Calculated properties

Compound; Symmetry; Case; Theory; Result; measured
Ir2Ni2Ge3Si; Pm, monoclinic; +3% biaxial strain in (010), no Poisson relaxation; rSCAN; density of states within about 0.2 eV of the Fermi energy 0.294 states/eV per atom; -
SrPbSSe; R3m; -; LDA; lowest optical phonon frequency at Γ (imaginary shown as negative) 68.05 cm-1; -
DyFe3B2; P6/mmm, hexagonal; -; PBEsol; "density of states within about 0.2 eV of the Fermi energy 1.453 states/eV per atom; spin polarization near the Fermi level -61.66 %; highest spin moment of any atom 4.787 μ_B"; -
Sn3SeTe5; P3m1; -; rev-vdW-DF2; density of states within about 0.2 eV of the Fermi energy 0.602 states/eV per atom; -
Hf5ZrSn2Ge; Amm2, orthorhombic; +2.4% strain applied along the [010] axis; r2SCAN; "first-shell Zr bond distance (max.) 3.297 Å; average strain perpendicular to the loading direction -0.720 %"; -
PbCd2ZnSe4; Pm, monoclinic; -; optB88-vdW; reciprocal of the direction-averaged inverse hole effective mass 0.614 mₑ; -
Ga2B2N3As; Imm2, orthorhombic; -; r2SCAN+rVV10; reciprocal of the direction-averaged inverse hole effective mass 0.589 mₑ; -
URh2Ge2; I4/mmm, tetragonal; +1.6% strain applied along the [100] axis; PBEsol; "density of states within about 0.4 eV of the Fermi energy 1.601 states/eV per atom; highest spin moment of any atom 1.963 μ_B; strain energy 1.256 meV/atom; σ (uniaxial, tension positive) 1.671 GPa"; -
CoCu5; P2/m, monoclinic; -; PBEsol; "longitudinal sound velocity vl (polycrystalline) 5.383 km/s; isotropic aggregate VS 2.726 km/s; Debye temperature from elastic wave velocities 407.4 K"; -
YSc2SnC; P4/mmm, tetragonal; -; PBEsol; E_f -0.80 eV/atom; -
Zr3Co2Cu; P4/mmm; -; PBEsol; E_f -0.25 eV/atom; -
2H-molybdenum ditelluride; -; -; LDA; theoretical minimum direct band gap 0.996 eV; smallest direct gap = 1.06 eV (spectroscopic ellipsometry)